DFT results

Q: What does DFT (LDA) give for phosphorus incorporated on the arsenic sublattice in CuAu-ordered GaAlAs₂ (space group P-4m2) (1 out of 16) (remark: doubtful: it includes the strain energy of another functional's geometry)?
A: The substitution energy is -0.20 eV.

Q: What does DFT-PBEsol give for Ti₃Nb₃Al₂C₄ (space group P-3m1)?
A: The lattice constant a is 3.078 Å and the lattice constant c is 18.78 Å.

Task: estimate the DFT-PBE result for a (100)-oriented TaW surface (space group P2/m) (6.6 Å thick film).
Answer: mean distance to the nearest neighbour 2.666 Å, distance between the film's outermost nuclei 5.256 Å and shortest distance between two atoms 2.561 Å

Q: What does DFT-PBEsol give for PdSeS (space group Pca21)?
A: The calculated band gap is 0.00 eV.
In the lab, PdSeS (PdS2 type) shows a band gap of 0.65 eV.

Q: What does DFT-PBEsol give for a neutral silicon-on-germanium antisite defect (next to 2 Ge and 2 Si) in Ge₂Si (space group Imma) (30-atom supercell)?
A: The mean outward shift of the defect site's first shell of neighbours is -0.040 Å and the largest shift of a host atom is 0.041 Å.

Q: What does SCAN give for iron trigallide (FeGa₃) (space group P4₂/mnm)?
A: The calculated band gap is 0.61 eV.

Q: What does DFT-HSE06 give for K₂CdZnBi₂ (space group P-6m2)?
A: The calculated band gap is 0.00 eV.

Q: What does DFT-PBE give for a (110)-oriented Hf₂RuNi surface (space group Fm-3m) (4.5 Å thick film)?
A: The work function is 3.81 eV.

Task: estimate the DFT-PBEsol result for cubic Rb2GeF6 (space group Fm-3m) (remark: doubtful: it includes the strain energy of another functional's geometry).
Answer: formation energy -2.78 eV per atom

Task: estimate the PBE+D3 result for a neutral In vacancy in In3GaAs4 (space group P-43m) (32-atom cell) (remark: doubtful: the moment doesn't fit the electron count, so bands are partly filled on this k-mesh).
Answer: net spin moment of the cell 1.182 μB and largest spin moment on one atom 0.073 μB

Q: What does DFT-PBE give for marcasite-type iron diselenide (remark: doubtful)?
A: The formation energy is -0.36 eV per atom.
As measured, it has a formation enthalpy of -109 kJ/mol, or -0.376 eV per atom (give or take 0.052, at 298 K).

Task: estimate the DFT-PBEsol result for a (110)-oriented chalcopyrite copper aluminum telluride surface (6.4 Å thick film).
Answer: ionization energy 5.12 eV

Task: estimate the GLLB-SC result for a 2D sheet of W₂MoS₅Te (space group Cm) (1 ML).
Answer: electron effective mass 0.45 electron masses

Task: estimate the DFT-PBEsol result for H₄Pb₂CuO₄Br₂ (space group P4mm).
Answer: formation energy -1.02 eV per atom

Task: estimate the Vashishta (force field) result for a (0001)-oriented alpha-quartz silicon dioxide surface (11.0 Å thick film).
Answer: surface energy 0.35 J/m²
When SiO2 (quartz, P3121) is measured, the mean surface energy is 0.78 J/m² (powder).

Q: What does HSE06@PBE give for a (101)-oriented rutile germania surface (space group P4₂/mnm) (7.3 Å thick film)?
A: The calculated smallest direct gap is 3.542 eV.
As measured, bulk GeO2 (rutile, P42/mnm) has a band gap of 4.68 eV (10 K, optical absorption).